Calculated properties

formula	symmetry	case	theory	remark	result	experimental value
Mg3Sn3S2Se4	P-3m1	-	HSE06	-	calculated band gap E_g 0.00 eV	-
AgAlSe2O8	C2/m, monoclinic	-	r²SCAN	-	lowest ω_opt(Γ) (< 0 if imaginary) 47.92 cm^-1; ε_∞ (isotropic average) 3.093; direction-averaged n(0) 1.759	-
BaWAs3	C2/m, monoclinic	at 3 GPa	r²SCAN	-	lowest ω_opt(Γ) (< 0 if imaginary) 54.52 cm^-1	-
MgLa2SnO6	R-3, rhombohedral	-	LDA	without LO-TO splitting	maximum zone-center phonon frequency (no LO-TO splitting) 688 cm^-1	MgLa2SnO6 (P21/c): highest zone-centre phonon = 668.6 cm⁻¹ (powder, Raman)